compound; space group; case; theory; remark; vacuum work function [eV]; experiment
Cu3Au-type MnNi3(111) surface; -; d_slab = 4.0 Å; DFT (PBEsol); -; 4.88; -
orthorhombic Nb3CN2(010) surface; Immm; d_slab = 8.8 Å; DFT (PBEsol); -; 3.42; -
trigonal tantalum niobium carbide TaNbC(11-20) surface; P3m1; d_slab = 9.3 Å; WC; -; 3.53; -
orthorhombic V-Pd-Ni compound VPdNi(110) surface; Imm2; d_slab = 8.6 Å; DFT (PBE); -; 4.85; -
Li (metallic lithium); -; (11-20)-cut slab, ca. 8 Å thick; DFT (PBE); -; 2.97; -
Au2Ag; P-3m1; (0001) surface, 7.0 Å film; r²SCAN+rVV10; doubtful; 5.08; -
VB2 (vanadium diboride); -; (11-20)-cut slab, ca. 8 Å thick; DFT-LDA; -; 5.49; -
Ga2SbAs; P4mm; sheet, 3 layers; PBE+D3(BJ); doubtful; 4.98; -
hcp cobalt(10-10) surface; -; d_slab = 13.0 Å; DFT (PBE); -; 4.71; Co (P63/mmc): work function 4.8 eV (photoemission spectroscopy)
TiGeSi; C2/c; (001) surface, 4.4 Å film; DFT (PBE); -; 3.86; -
orthorhombic RuAsP(100) surface; Pmn21; d_slab = 4.4 Å; HSE06 hybrid DFT; doubtful: the step to a band edge, which was taken from another method's bands, may not hold here; 4.59; -
delta-WN; P-6m2; (11-20) surface, 4.3 Å film; DFT-LDA; -; 4.68; WN (phase not stated): work function 5 eV
Mg-Hg compound MgHg2; -; (001)-cut slab, around 14 Å in thickness, indices relative to the ordered structure's axes; vdW-DF-C09; -; 3.37; -
Hf2TiCN2; P3m1; (11-20) surface, 6.3 Å film; r2SCAN meta-GGA; -; 3.38; -
bcc molybdenum(110) surface; -; d_slab = 8.9 Å; r2SCAN meta-GGA; -; 4.66; work function 4.95 eV ((110) face)
rhombohedral Ta-Ru compound TaRu(11-20) surface; R-3m; d_slab = 8.7 Å; DFT (PBE); -; 4.00; -